Simulation summary

EAM (force field) gives TiMoCoNi in F-43m, cubic (remark: without LO-TO splitting) a highest phonon wavenumber at q = 0 (without LO–TO splitting) of 276 cm⁻¹.

rSCAN gives RuNi2Si6 in I4/mmm, tetragonal an electronic DOS in a window of about ±0.2 eV centered on the Fermi energy of 0.283 states/eV per atom.

PBE gives hcp Ag in P6_3/mmc, hexagonal a density of 10.04 g cm⁻³, an avg. NN distance rNN of 2.916 Å, an a-axis length of 2.916 Å, a unit cell dimension c of 4.845 Å and a mean distance d_avg of the 12 nearest atoms from the Ag site of 2.933 Å. When Ag (P63/mmc) is measured, a = 2.93, c = 4.79 Å (diffraction). When Ag (cubic close-packed, Fm-3m) is measured, the density is 10.5 g/cm³.

PBE predicts that MoWSe4 in P-3m1, trigonal (+1.2% uniaxial strain along [11-20]) (remark: doubtful) has a conduction-band effective mass of 0.55 m_0.

PBE gives HfZrO4 in I4_1/a, tetragonal (-0.8% uniaxial strain along [001]) an average Poisson strain of 0.079 %.

GFN1-xTB (tight binding) predicts that hcp Cu (-0.8% biaxial strain in the (0001) plane) has a strain energy per atom of 0.660 meV per atom and a mean biaxial stress (tension positive) of -0.942 GPa.

PET-OMat-S (machine-learned potential) gives TiVW in Imma, orthorhombic a shear modulus (VRH average) of 42.26 GPa, a VRH Young's modulus of 117.1 GPa, a Poisson's ratio (Voigt–Reuss–Hill average) of 0.385, a vL (polycrystal) of 4.825 km s⁻¹, an aggregate shear-wave velocity VS of 2.086 km s⁻¹ and a Debye temperature derived from elastic moduli of 277.8 K.

PBE gives CoPd in R-3m, rhombohedral a density of 10.24 g cm⁻³, an avg. NN distance rNN of 2.649 Å, an a-axis length of 2.685 Å, a unit cell dimension c of 12.89 Å and a mean distance d_avg of the 12 nearest atoms from the Co site of 2.667 Å.

PBEsol predicts that rhombohedral BaTiO3 in R3m, rhombohedral (+3% biaxial strain in the (0001) plane, other dimensions held) (remark: doubtful) has a strain energy per atom of 20.79 meV per atom.

PET-MAD-S 1.6 (machine-learned potential) predicts that VReIrPt in Pmm2, orthorhombic (-1.5% biaxial strain in the (001) plane) has an average volume per atom of 13.9 Å^3/atom.

PET-OMAD-S (machine-learned potential) gives NbP in P-6m2 a single-crystal elastic constant C44 of 170.4 GPa, a Poisson's ratio (Voigt–Reuss–Hill average) of 0.259, a vL (polycrystal) of 6.841 km s⁻¹, an aggregate shear-wave velocity VS of 3.901 km s⁻¹ and a Debye temperature derived from elastic moduli of 517.4 K.

PBE predicts that LaZr3Si4 in Pm (-0.75% biaxial strain in the (001) plane) has an electronic DOS in a window of about ±0.2 eV centered on the Fermi energy of 0.456 states/eV per atom, a strain energy per atom of 1.302 meV per atom and a mean biaxial stress (tension positive) of -1.416 GPa.